Simulation summary

orthorhombic AgS (#64); HSEsol; calculated lowest direct bandgap: 2.37 eV; mass density: 5.55 g cm⁻³; ΔE vs. competing phases: 52 meV atom⁻¹
Rb2LiYBr6 elpasolite; hybrid DFT (HSE06); calculated lowest direct bandgap: 5.28 eV
MoTc2Ga2Ge4 (I4mm); DFT (r2SCAN); magnetization M: 0.00 μB per atom
orthorhombic CsLiHgS2 (#67); DFT (r2SCAN); ΔEf: -1.02 eV/atom
orthorhombic NaAuTlAs (#40), nonmagnetic calculation; r²SCAN+rVV10; ΔEf: -0.27 eV/atom
tetragonal Cs4Ag2Te3 (#82); DFT (r2SCAN); magnetization M: 0.00 μB per atom
triclinic RbZr3I6 (#2); r²SCAN+D3; mass density: 5.31 g cm⁻³; ΔE vs. competing phases: 35 meV atom⁻¹
tetragonal TlAg5Se3 (#125); DFT (r2SCAN); volume: 22.1 A^3/atom
monoclinic BaMnO2 (#14); r²SCAN+U; ΔEf: -2.38 eV/atom
tetragonal MgBeO2 (#115); DFT (r2SCAN); mass density: 2.96 g cm⁻³; ΔE vs. competing phases: 225 meV atom⁻¹; cohesive energy: 5.55 eV/atom
tetragonal KCuF2 (#141); hybrid DFT (HSE06); ΔEf: -1.98 eV/atom
RbAs4O6F (P1); rev-vdW-DF2; volume: 18.0 A^3/atom
tetragonal Nb2MnB2 (#127); DFT (r2SCAN); mass density: 7.57 g cm⁻³; ΔE vs. competing phases: 45 meV atom⁻¹; cohesive energy: 6.33 eV/atom; N(EF): 0.60 per eV per atom
tetragonal Ag2Se (disilver selenide) (#115); DFT (PBE); volume: 83.0 A^3/atom; vs measured: Ag2Se (P212121): volume 19.86 Å³/atom (290 K, diffraction)
orthorhombic Gd2NiCuGe2 (#26); DFT (r2SCAN); volume: 18.4 A^3/atom
monoclinic LaYCo2O6 (#8); r²SCAN+U; ΔEf: -2.52 eV/atom
orthorhombic Zr3Rh2IrBi3 (#44); DD-r²SCANH with spin-orbit coupling; DD-r2SCANH minimum direct gap minus fundamental gap: 0.00 eV
hexagonal Mn3Se2S (#189); r²SCAN+rVV10; maximum altermagnetic spin splitting: 1.01 eV; average altermagnetic spin splitting: 0.206 eV; energy of the lowest non-altermagnetic order relative to the lowest altermagnetic order: 34.0 meV per magnetic atom
cubic LiNiZnSi (#216); DFT (r2SCAN); mass density: 5.70 g cm⁻³; ΔE vs. competing phases: 57 meV atom⁻¹; cohesive energy: 3.41 eV/atom; N(EF): 0.25 per eV per atom
tetragonal BaCrAlP2 (#131); DFT (r2SCAN); mass density: 4.38 g cm⁻³; ΔE vs. competing phases: 39 meV atom⁻¹; cohesive energy: 4.04 eV/atom
orthorhombic Dy2NiO4 (#64); a study of an altermagnet's splitting in HSE06 (with r²SCAN+U's k-mesh correction) (remark: from a coarse k-mesh); average altermagnetic spin splitting (HSE06): 0.005 eV
tetragonal PbF4 (lead(IV) fluoride) (#141), gap: HSE06, wavelength: 589, thickness: 500; r²SCAN+rVV10 with independent particles and HSE06's gap, at 589 nm; real part of the complex refractive index at 589 nm: 1.77; birefringence at 589 nm: 0.065
MnRuOs3 (Cmcm); DFT (r2SCAN); magnetization M: 0.00 μB per atom
MnWO4 (Cmcm), double counting: following, kelvin: 600; PBEsol+DMFT at 600 K; smaller of the magnetic-ion shares of the valence and conduction band edge states in DMFT, taken as 0 when no gap exists or a wide band sets it: 2 %; site-averaged persistent magnetic moment μ_Mn in DMFT: 4.8 μB
TlBaLaCuO5 (Aem2); DFT (r2SCAN); volume: 14.9 A^3/atom
cubic NpBi (neptunium monobismuthide) (#225); DFT (PBE); volume: 33.2 A^3/atom
trigonal Li5Mn3N6 (#157); DFT (r2SCAN); magnetization M: 0.57 μB per atom
orthorhombic LiCuAl2 (#63), nonmagnetic calculation; DFT (r2SCAN); bulk modulus B: 72 GPa
tetragonal KCuCrF6 (#99); r²SCAN+U; ΔEf: -2.65 eV/atom
tetragonal MnNbO4 (#109), transition: Curie; r²SCAN fit to orders; Weiss temperature θ from a fit to spin-configuration energies: 157 K; spin-wave bandwidth from exchange constants fitted to magnetic orderings: 44 meV; spin-wave stiffness constant from a fit to the energies of magnetic configurations: 20 meV Å²; vs measured: MnNbO4 (rutile, P42/mnm): Curie-Weiss temperature -60 K (fit 78 to 295 K, magnetic susceptibility)
tetragonal LiCo3Rh4 (#123), transition: Curie; r²SCAN linear response; Curie temperature TC in the mean-field approximation (linear-response method): 1245 K; linear-response Curie–Weiss temperature ΘCW: 1242 K; energy width of the spin-wave dispersion from a linear-response (LR) calculation: 207 meV
monoclinic Ca2YbRuO6 (#14); DFT (r2SCAN); magnetization M: 0.00 μB per atom